First-principles data

Calculations on monoclinic RbBa2P5O15 [Pc] (geometry: r2SCAN) with PBE0 yield a calculated band gap Eg of 7.91 eV. Calculations on beryllonite (NaBePO4) [P2_1/c] with r²SCAN+D3 yield a calculated band gap Eg of 6.65 eV. With QSGW with the vertex, we obtain for beta-GaS [P63/mmc] (on the r2SCAN+rVV10 structure) a calculated band gap Eg of 3.09 eV. In the lab, GaS (P63/mmc) shows a band gap of 2.59 eV (beta polytype, hexagonal, 77 K). Calculations on monoclinic GdCd4O(BO3)3 [Cm] with PBE+D3 yield a calculated band gap Eg of 2.05 eV. With r²SCANh, we obtain for Li2SO4·H2O [P21] a calculated band gap Eg of 7.44 eV. With HSE06+D3, we obtain for alpha-CuN3 a calculated band gap Eg of 2.70 eV. Experiment gives CuN3 (I41/a) a band gap of 4.17 eV. Calculations on EuB6 [Pm-3m] with rev-vdW-DF2 yield a calculated band gap Eg of 0.00 eV. With evGW0, we obtain for orthorhombic Tl3PS4 [Pnma] (using the r2SCAN-rVV10 relaxed structure) a calculated band gap Eg of 3.25 eV. As measured, it has a band gap of 2.0 eV (from S K emission and absorption edges, error 0.2 eV, X-ray emission and absorption). Calculations on monoclinic Sn2P2S6 [Pc] (geometry: r2SCAN) with CAM-B3LYP yield a calculated band gap Eg of 5.50 eV. With LC-ωPBE, we obtain for Ba6Al4(B6O13)(B6O14)(BO3)2 [P-1] (on the r2SCAN structure) a calculated band gap Eg of 11.84 eV. Calculations on monoclinic Ga4SnS7 [Pc] (geometry: r2SCAN) with r²SCANh yield a calculated band gap Eg of 3.29 eV. In the lab, it shows a band gap of 3.1 eV. Calculations on antifluorite Na2Te with r2SCAN yield a calculated band gap Eg of 2.67 eV.